DFT results

formula, symmetry, measured, functional, result
CuInF6, No. 148, -, r2SCAN, maximum local magnetic moment 1.24 Bohr magnetons; magnetic polarization J 0.00 T; energy of the lowest non-ferromagnetic order relative to the ferromagnetic state -4 meV per magnetic atom
ZnMnS2, No. 115, -, r2SCAN, mean atomic volume 20.4 Å3/atom
CsNa2BO3, No. 59, volume 14.52 Å³/atom (diffraction), PBE, mean atomic volume 15.0 Å3/atom
CsRbNiO3, Ama2, -, r2SCAN, mean atomic volume 20.9 Å3/atom
W3Te2Br2, No. 2, -, r2SCAN+D4, computed VBM–CBM gap 1.42 eV
CePt4In, No. 216, -, r2SCAN, mean atomic volume 18.4 Å3/atom
EuAlH5, No. 4, -, r2SCAN, maximum local magnetic moment 6.68 Bohr magnetons; magnetic polarization J 1.18 T; energy of the lowest non-ferromagnetic order relative to the ferromagnetic state 4 meV per magnetic atom
Sr2TiO3F2, No. 129, -, r2SCAN, mean atomic volume 14.0 Å3/atom